Computed values

Ga-I
functional: MS2
remark: doubtful
average electron speed at the Fermi level: 7.332 10⁵ m/s

SrSnPb2 in P4/mmm
functional: DFT-PBEsol
remark: doubtful: it includes the strain energy of another functional's geometry
formation energy from the elements: -0.40 eV atom⁻¹

KTiPBr2 in P-6m2, selenium substitutional on phosphorus, 1 out of 7
functional: DFT-r2SCAN
density of states within about 0.4 eV of the Fermi energy: 0.228 states/eV per atom

BaTe2S in P-421m
functional: DFT-PBE
highest zone-center phonon frequency of the computed cell: 284.7 cm^-1

TaRe in Cmmm, neutral antisite rhenium on the tantalum sublattice, 32-site supercell
functional: DFT-PBE
density of states within about 0.4 eV of the Fermi energy: 0.563 states/eV per atom

Au4Ag in C2/m, (001) surface, 6.1 Å film
functional: DFT-PBEsol
average distance from each atom to its closest neighbor: 2.796 angstrom
distance between the top and bottom atomic planes of the slab: 4.672 angstrom
shortest interatomic distance: 2.794 angstrom

ScIn2Al3N6 in P31m, (10-10) face, 9.8 Å thick film
functional: DFT-PBEsol
CBM depth below vacuum: 3.84 eV

PdCoO2 delafossite, (11-20) face, 5.7 Å thick film
functional: DFT (LDA)
calculated E_gap: 0.00 eV
experiment: bulk PdCoO2 (R-3m): band gap = 0 eV (a metal, no gap)

wurtzite InN in P63mc, neutral nitrogen vacancy, 36-site supercell
functional: DFT (LDA)
average outward breathing displacement of the defect's nearest neighbours: -0.062 angstrom
largest host-atom relaxation distance: 0.076 angstrom

δ-WN, (11-20) face, 7.1 Å thick film
functional: DFT-PBEsol
density of states within about 0.2 eV of the Fermi energy: 0.648 states/eV per atom

FeCo4 in C2/m, (0 0 1) face, 5.3 Å thick film
functional: DFT-PBEsol
density of states within about 0.2 eV of the Fermi energy: 1.127 states/eV per atom
spin polarization around the Fermi energy: -66.21 %
maximum site-projected spin moment: 2.427 Bohr magnetons

Be3ZnO4 in Amm2, (1 1 0) face, 5.1 Å thick film
functional: DFT-PBE
ionization potential: 6.49 eV